We ran PET-MAD-S 1.6 (machine-learned potential) on BaCTeZn2 in P3m1 (on the lattice of BaCd2CTe) and found that its elastic constant C11 is -141.5 GPa, its elastic constant C12 is 191.6 GPa, its elastic constant C13 is 11.56 GPa, its elastic constant C33 is 67.43 GPa and its elastic constant C44 is 16.91 GPa.
When Al2SSe in P-6m2 (P-6m2 order with 0% unlike pairs) is calculated with PBE+D3(BJ), the ΔHf is -0.78 eV/atom.
When L10 NiFe in P4/mmm is calculated with r2SCAN, the net magnetic moment μ is 1.76 μ_B/atom. When Fe0.5Ni0.5 (alloy, Fm-3m) is measured, the saturation moment per atom is 1.65 μB (magnetisation).
When MnS2 in Pa-3 (no spin) is calculated with LDA (remark: doubtful), the N(E) within ~0.4 eV of EF is 1.217 states/eV per atom.
We ran PBEsol on PbTi2SiO6 in P4/mmm and found that its ΔHf is -2.12 eV/atom.
We ran PBE on Pb2ZrHfO6 in Pmm2 (+1.6% uniaxial strain along [001], other dimensions held) and found that its electron effective mass m* is 0.34 mₑ.
We ran PBEsol on HfMoN in Pmn21 and found that its ΔHf is -0.97 eV/atom.
We ran revTPSS on D023 zirconium trialuminide and found that its N(E) within ~0.2 eV of EF is 0.271 states/eV per atom.
We ran PBE0@PBE on Zr3GeO8 in Pmmm and found that its theoretical Eg^dir is 3.868 eV.
We ran RPBE on CMn3Zn in Pm-3m (spins alternating (111) planes) and found that its net magnetic moment μ is 0.00 μ_B/atom. Measurements on CMn3Zn (perovskite, Pm-3m) find a saturation moment per atom of 0.6 μB.
When In3GaP4 in R3m (-2.4% biaxial strain in the (0001) plane, other dimensions held) is calculated with PBEsol+D3(BJ), the electron effective mass m* is 0.11 mₑ.
We ran PBE on CdCoTe2 in P-4m2 (on the lattice of CdMnTe2) and found that its mean nearest-neighbour distance is 2.729 angstrom and its average nearest-neighbor distance at the 4-coordinate Co site is 2.663 angstrom.
When BiTeCl (bismuth tellurochloride) in P63mc (+0.8% biaxial strain in the (0001) plane) is calculated with PBE+D3(BJ), the lattice parameter a is 4.276 angstrom, the lattice parameter c is 12.35 angstrom, the ρ is 6.318 g/cm^3, the mean nearest-neighbour distance is 2.995 angstrom, the distance from bismuth to the closest atom in its first coordination shell is 2.980 angstrom and the longest center-to-vertex distance in the Bi coordination polyhedron is 3.025 angstrom. Measurements on unstrained BiTeCl (P63mc) find a = 4.241 Å.
When PdPtSi2 in Pmn21 is calculated with LDA, the ΔHf is -0.69 eV/atom.
We ran PBE on In4AsN3 in P-43m (-0.75% uniaxial strain along [001]) and found that its atomic volume is 18.9 A^3/atom.
When Sb (antimony) in Pm-3m is calculated with LDA+SOC (remark: doubtful), the N(E) within ~0.2 eV of EF is 0.484 states/eV per atom.